DFT results

[AM05] hexagonal PdSn in P63/mmc (remark: without LO-TO splitting): top optical phonon = 221 cm-1
[GGA-PBEsol] monoclinic PbN3Cl in P21/m (remark: without LO-TO splitting): top optical phonon = 2085 cm-1
[GGA-PBEsol] zinc-blende aluminum arsenide, +1.5% biaxial strain in the (001) plane (remark: without LO-TO splitting): top optical phonon = 348 cm-1; vs experiment: unstrained AlAs (zinc blende, F-43m): highest zone-centre phonon 363 cm⁻¹ (Raman)
[HSE] cubic Y3FeSb in Pm-3m (remark: without LO-TO splitting): top optical phonon = 156 cm-1
[GGA-PBEsol] zinc-blende SiGe in F-43m, +2.4% uniaxial strain along [001] (remark: without LO-TO splitting): top optical phonon = 406 cm-1; vs experiment: Si0.5Ge0.5 (diamond-type random alloy, Fd-3m): highest zone-centre phonon 490 cm⁻¹ (film, 300 K, Raman scattering)
[HSE] tetragonal SnPb2CGe2 in I-4m2, +3.6% shear strain between [001] and [110] (remark: without LO-TO splitting): top optical phonon = 434 cm-1
[DFT-LDA] 1T-HfSe2 in P-3m1, +1.6% uniaxial strain along [1-100] (remark: without LO-TO splitting): top optical phonon = 218 cm-1
[GGA-PBEsol] tetragonal ordered Cd0.5Zn0.5O in I41/amd (remark: without LO-TO splitting): top optical phonon = 464 cm-1
[GGA-PBEsol] trigonal Cd3Zn3SeTe5 in P3m1, at 1 GPa (remark: without LO-TO splitting): top optical phonon = 221 cm-1
[PET-OMAD-S (machine-learned potential)] rhombohedral Pb4SnSTe4 in R-3m, +1% biaxial strain in the (10-10) plane (remark: without LO-TO splitting): top optical phonon = 181 cm-1
[r²SCAN] Os2O5 in C2/m (remark: without LO-TO splitting): top optical phonon = 851 cm-1
[GGA-PBEsol] rhombohedral Pb3CdS2Se2 in R3m (remark: without LO-TO splitting): top optical phonon = 228 cm-1
[r²SCAN] rhombohedral CdPtH6 in R-3, on the lattice of PdPtH6 (remark: without LO-TO splitting): top optical phonon = 2212 cm-1
[HSE] tetragonal BeZn4S5 in I-4m2, +2.4% biaxial strain in the (001) plane (remark: without LO-TO splitting): top optical phonon = 545 cm-1
[N12] cubic BeSe2 in Pa-3 (remark: without LO-TO splitting): top optical phonon = 353 cm-1
[GGA-PBEsol] trigonal B4NP2Sb in P3m1 (remark: without LO-TO splitting): top optical phonon = 915 cm-1
[GGA-PBEsol] rock-salt magnesium telluride (remark: without LO-TO splitting): top optical phonon = 158 cm-1; vs experiment: MgTe (phase not stated): zone-centre TO phonon 235 cm⁻¹ (300 K, Raman spectroscopy)
[r²SCAN] hexagonal CuAg in P6/mmm (remark: without LO-TO splitting): top optical phonon = 248 cm-1
[PET-MAD-S 1.6 (machine-learned potential)] rhombohedral Cd5SSe2Te2 in R3m (remark: without LO-TO splitting): top optical phonon = 208 cm-1
[GGA-PBEsol] trigonal MgP2O6 (magnesium metaphosphate) in P-31m (remark: without LO-TO splitting): top optical phonon = 896 cm-1
[GGA-PBEsol] O3-lithium cobalt oxide, +2.4% uniaxial strain along [1-100] (remark: without LO-TO splitting): top optical phonon = 578 cm-1; vs experiment: unstrained LiCoO2 (rhombohedral layered, R-3m): highest zone-centre phonon 595 cm⁻¹ (Raman spectroscopy)
[PBEsol+D3(BJ)] hexagonal CuAlS2 (copper aluminum disulfide) in P63/mmc (remark: without LO-TO splitting): top optical phonon = 517 cm-1; vs experiment: CuAlS2 (I-42d): highest zone-centre phonon 446 cm⁻¹ (single crystal, 300 K, Raman scattering)
[SevenNet-l3i5 (machine-learned potential)] monoclinic Na2YInO4 in P2/m (remark: without LO-TO splitting): top optical phonon = 494 cm-1
[HSE] BaIrGe2 in R-3m (remark: without LO-TO splitting): top optical phonon = 194 cm-1